r2SCAN gives Ti$_{3}$VO$_{8}$ (Immm, #71) ((100) plane strained biaxially by -0.75%) a maximum local spin moment of 0.974 Bohr magnetons, an energy difference ΔE with respect to the unstrained lattice of 1.568 meV per atom and a mean biaxial stress (tension positive) of -2.947 GPa.
HSE06 predicts that UAs (P63/mmc) has a maximum local spin moment of 2.606 Bohr magnetons and an energy difference ΔE with respect to the Pm$\bar{3}$m phase of 18.09 meV per atom. When UAs (phase not stated) is measured, the ordered moment is 1.93 μB (for U, 78 K, neutron diffraction).
rev-vdW-DF2 predicts that TiVPtS$_{6}$ (Cm, #8) ((010) plane strained biaxially by -3%) has a maximum local spin moment of 0.907 Bohr magnetons, an energy difference ΔE with respect to the unstrained lattice of 11.88 meV per atom and a mean biaxial stress (tension positive) of -3.507 GPa.
LAK predicts that MgVO$_{3}$ (Cmcm, #63) has a maximum local spin moment of 1.022 Bohr magnetons.
r2SCAN predicts that BaFeRhO$_{6}$ (P312, #149) (pressurized to 4.5 GPa) (remark: doubtful) has a maximum local spin moment of 2.258 Bohr magnetons.
r2SCAN+D3(BJ)+SOC gives beta-oxygen (O) ((0001) plane strained biaxially by -1%) a maximum local spin moment of 0.832 Bohr magnetons and a largest absolute orbital contribution to an atom's magnetic moment of 0.000 Bohr magnetons.
HSE06 gives monoclinic Sr2ZrIrO6 (No. 12) (at 2 GPa) a maximum local spin moment of 0.579 Bohr magnetons.
mBJ predicts that RbCuMnTe2 (I-4m2) has a maximum local spin moment of 4.158 Bohr magnetons.
HSE06+D3 predicts that OsCl$_{4}$ (Cmmm, #65) ((001) plane strained biaxially by +1%) has a maximum local spin moment of 1.477 Bohr magnetons, an energy difference ΔE with respect to the unstrained lattice of 0.007 meV per atom and a mean biaxial stress (tension positive) of 0.178 GPa.
vdW-DF-cx gives Li$_{2}$CrBr$_{5}$ (Cm, #8) a maximum local spin moment of 3.027 Bohr magnetons.
HSE06 gives U3ReO12 (Im-3m) a maximum local spin moment of 0.294 Bohr magnetons.
r2SCAN+rVV10 gives Cr$_{4}$AgZnO$_{8}$ (F$\bar{4}$3m, #216) (remark: doubtful: the result may have an error that comes from the set-up or the analysis) a maximum local spin moment of 2.457 Bohr magnetons.
WC+U predicts that Ag2CrS2F (P-3m1) (spins parallel) has a maximum local spin moment of 2.985 Bohr magnetons.
HSE06 predicts that cubic Pb2MnWO6 (No. 225) has a maximum local spin moment of 4.547 Bohr magnetons.
TASK predicts that C$_{4}$H$_{12}$Br$_{4}$FeP (F$\bar{4}$3m, #216) has a maximum local spin moment of 3.990 Bohr magnetons.
HSE06 predicts that InFeGaF6 (C2) (spins 90° spiral) has a maximum local spin moment of 3.493 Bohr magnetons and an energy referenced to the calculation started from parallel spins of -0.054 meV per Fe atom.
r2SCAN gives Sr2RuMnO6 (P4/mbm) a maximum local spin moment of 3.186 Bohr magnetons.
r2SCAN+SOC predicts that KPrS2 (R-3m) has a maximum local spin moment of 1.853 Bohr magnetons and a largest absolute orbital contribution to an atom's magnetic moment of 0.343 Bohr magnetons.
LC-ωPBE gives NaCrS$_{2}$ (P$\bar{3}$m1, #164) a maximum local spin moment of 3.002 Bohr magnetons. When NaCrS2 (R-3m) is measured, the ordered moment is 2.48 μB (for Cr, powder neutron diffraction).
rVV10 predicts that OsS2I12 (C2/m) (remark: doubtful: the result may have an error that comes from the set-up or the analysis) has a maximum local spin moment of 1.102 Bohr magnetons.
PBEsol gives V$_{2}$OH$_{2}$F$_{2}$ (C2/c, #15) a maximum local spin moment of 1.484 Bohr magnetons.
LAK predicts that Rb3MnO4 (I-42m) has a maximum local spin moment of 1.730 Bohr magnetons.
HSE06 predicts that Fe6Ga2N (P4/mmm) (+1.6% biaxial strain in the (001) plane) has a maximum local spin moment of 2.884 Bohr magnetons.
AM05+U+SOC gives CsMnBr$_{3}$ (P6$_{3}$/mmc, #194) (remark: not the ground state) a maximum local spin moment of 4.602 Bohr magnetons and a largest absolute orbital contribution to an atom's magnetic moment of 0.007 Bohr magnetons. As measured, CsMnBr3 (P63/mmc) has an ordered moment of 3.3 μB (for Mn, neutron diffraction).
HSE06 predicts that SrMnAs2 (I4/mmm) (at 1.5 GPa) has a maximum local spin moment of 3.891 Bohr magnetons.
PBEsol gives monoclinic FeNbO4 (P2/c) (+2% biaxial strain in the (001) plane) a maximum local spin moment of 3.966 Bohr magnetons, an energy difference ΔE with respect to the unstrained lattice of 7.188 meV per atom and a mean biaxial stress (tension positive) of 5.418 GPa.
PBEsol gives MgCoO2 (Pmmm) a maximum local spin moment of 2.316 Bohr magnetons.
LDA predicts that MnPtSeS$_{3}$ (Cm, #8) has a maximum local spin moment of 2.780 Bohr magnetons.
PBEsol gives TiRhCoSn (R3m, #160) a maximum local spin moment of 1.189 Bohr magnetons.
r2SCAN gives CoZn$_{2}$Se$_{2}$O$_{9}$ (P2$_{1}$/m, #11) a maximum local spin moment of 2.660 Bohr magnetons.
HSE06 predicts that alpha-MnMoO4-type CrVO$_{4}$ (C2/m, #12) has a maximum local spin moment of 2.826 Bohr magnetons. Experimentally, CrVO4 (Cmcm) has an ordered moment of 2.1 μB (powder, for Cr, 4.2 K, low-resolution neutron diffraction).
N12 gives CrAs$_{2}$ (Pnn2, #34) (pressurized to 10 GPa) a maximum local spin moment of 1.596 Bohr magnetons.